Calculated properties

1. Ru2Si2Y (space group I4/mmm, #139): r²SCAN calculated electronic band gap 0.00 eV
2. F5Rb2V (space group P4/mmm, #123): r²SCAN+U calculated electronic band gap 2.02 eV
3. Ra2ZnWO6 (space group Fm-3m): HSE calculated electronic band gap 4.46 eV
4. Cs2NiSb2 (space group Imma, #74): HSE calculated electronic band gap 1.29 eV
5. KO3P (space group Pnma, #62): HSE calculated electronic band gap 6.80 eV
6. NaAs (space group P212121): r²SCAN calculated electronic band gap 0.86 eV
7. LuSe2Tl (space group R-3m, #166), start: r²SCAN: GW (G0W0 from r²SCAN) calculated electronic band gap 1.89 eV
8. KMn4NCl6 (space group Pma2): HSE calculated electronic band gap 3.87 eV
9. La2S3 (space group Pnma): DD-r²SCANH with spin-orbit coupling calculated electronic band gap 2.02 eV; vs experimental value: La2S3 (phase not stated): band gap 2.8 eV
10. F6InLiSn (space group R3, #146): r²SCAN calculated electronic band gap 4.17 eV
11. Al4Cu2Te9Zn2 (space group P1, #1): HSE calculated electronic band gap 2.28 eV
12. F2Hg3S2 (space group I213, #199): HSE06+D3 calculated electronic band gap 3.24 eV
13. BeF4Li2 (space group Fd-3m, #227): an optimally tuned hybrid calculated electronic band gap 15.27 eV
14. TlYTe2 (space group R-3m): HSE calculated electronic band gap 1.15 eV
15. CdRbSb (space group P-6m2, #187), start: HSE06: GW (G0W0 from HSE06) calculated electronic band gap 0.76 eV
16. fluorite CaF2: HSE calculated electronic band gap 9.53 eV; vs experimental value: band gap 12.1 eV (bulk)
17. SrHfF6 (space group Cmme): GGA-PBE calculated electronic band gap 7.26 eV
18. Cu2K4Sb3Te8 (space group C2/m, #12), treated as non-magnetic: r²SCAN calculated electronic band gap 0.00 eV
19. AcNbO4 (space group I41/a, #88): DD-r²SCANH with spin-orbit coupling calculated electronic band gap 7.11 eV
20. M-O4TaY: HSE calculated electronic band gap 5.71 eV; vs experimental value: band gap 5.0 eV (transmittance)
21. CsPaO3 (space group P63/mmc): HSE calculated electronic band gap 4.91 eV
22. AgB2CsSe4 (space group Ima2, #46): HSE calculated electronic band gap 2.49 eV
23. I4Ta (space group Cmc21, #36): HSE calculated electronic band gap 1.24 eV
24. B2Co2MgNi (space group P6222, #180): r²SCAN calculated electronic band gap 0.00 eV
25. NaS2Y (space group P63mc, #186): HSE calculated electronic band gap 3.35 eV; vs experimental value: NaS2Y (R-3m): band gap 4.01 eV (doped, band edge in photoluminescence excitation)
26. Bi2Rb2Se6Zr (space group P-31m, #162): DD-r²SCANH with spin-orbit coupling calculated electronic band gap 1.84 eV
27. Cd2MgO6W (space group R3, #146): HSE06 with spin-orbit coupling calculated electronic band gap 4.31 eV
28. Ba2O6SrTe (space group R-3, #148): HSE calculated electronic band gap 5.28 eV
29. HfO4Ta (space group C2/m, #12): r²SCANh calculated electronic band gap 1.14 eV
30. LiHgO (space group R-3m): HSE calculated electronic band gap 1.67 eV
31. AlLaO4Sr (space group Cmcm, #63): r²SCAN calculated electronic band gap 3.58 eV
32. RbMgBr3 (space group P63/mmc): r²SCAN+rVV10 calculated electronic band gap 4.71 eV